Calculated properties

CuGa2AsS2 (No. 119); r2SCAN; density: 4.74 g/cm³; energy above competing phases: 39 meV/atom; cohesive energy: 3.65 eV/atom
Nb3P (No. 82); r2SCAN; magnetic moment: 0.0 μB/atom
Ti3ZnO (No. 63); r2SCAN; density: 5.58 g/cm³; energy above competing phases: 0 meV/atom; cohesive energy: 4.98 eV/atom; states at Fermi level: 0.62 per eV per atom
antifluorite Na2Se (Fm-3m), (110) surface; r²SCAN+rVV10; surface energy: 0.4 J/m2
RbCuTe (No. 129); r²SCAN+rVV10; formation energy: -0.6 eV/atom
Ti2V2C3 (R-3m); r2SCAN; density: 5.29 g/cm³; energy above competing phases: 16 meV/atom; cohesive energy: 6.74 eV/atom; states at Fermi level: 0.27 per eV per atom
MnP-type IrSi (Pnma); the RPA on formation and cohesion (on r²SCAN's orbitals); cohesive energy by the RPA: 6.50 eV per atom; formation energy by the RPA: -0.64 eV per atom [observed: formation enthalpy -129 kJ/mol]
MnSb2F12 (No. 2), start: HSE06; spin-polarised G₀W₀@HSE06; margin from the conduction edge up to the lowest empty d level by G0W0 from HSE06: 3.87 eV